Computed values

We ran r2SCAN+D4 on PSBr (Pbcm) and found that its volume is 29.0 Å³ per atom.
When SiSeS (I212121) is calculated with r2SCAN (remark: without LO-TO splitting), the highest-frequency Γ mode without LO–TO splitting is 531 1/cm.
When TiCuGa (P63/mmc) is calculated with r2SCAN, the E_f is -0.38 eV per atom.
When rock-salt PbTe (Fm-3m) is calculated with PBEsol, the volume is 33.4 Å³ per atom. Measurements on PbTe (Fm-3m) find a volume of 33.60 Å³/atom (diffraction).
When In2Se3 (C2/m) (temperature: 300) is calculated with Boltzmann equation in PET-MAD, on a structure that the potential relaxed and DFT didn't, the MLIP-BTE ⟨κ_lat⟩ at room temperature is 1.21 W/(m·K), the κ_ph at room temperature along the most thermally conductive direction, from the BTE using a machine learning potential (MLP) is 2.16 W/(m·K), the lowest directional lattice thermal conductivity at room temperature from the Boltzmann transport equation with a machine-learning interatomic potential is 0.54 W/(m·K), the ratio of maximum to minimum directional lattice thermal conductivity at room temperature from the Boltzmann transport equation with a machine learning interatomic potential is 3.99, the κ_L,avg (300 K, isotopically pure, BTE, MLIP) is 1.21 W/(m·K) and the average phonon linewidth-to-frequency ratio at room temperature from the Boltzmann transport equation with a machine-learned interatomic potential is 4.1 %. When In2Se3 (α1, hexagonal) is measured, the thermal conductivity is 1.05 W/(m K) (300 K, lattice part).
When ZnTe (P42/mnm) is calculated with r2SCAN+rVV10, the theoretical density is 5.42 g/cm³, the energy relative to competing phases is 67 meV per atom and the cohesive energy per atom is 2.56 eV per atom. In the lab, ZnTe (F-43m) shows a cohesive energy of 2.28 eV per atom (printed per chemical bond, four bonds per atom pair). In the lab, ZnTe (zincblende, F-43m) shows a density of 5.72 g/cm³ (300 K).
We ran r2SCAN with spin-orbit coupling on TlCs2AsI6 (R-3) and found that its valley splitting at the valence band maximum (r2SCAN) is 0.000 meV.
We ran r2SCAN+rVV10, for the best-conducting or the mean polarisation on Ta2Si2CN4 (P-3m1) and found that its lowest plasmon energy for the most conductive or the average polarisation is 1.95 eV.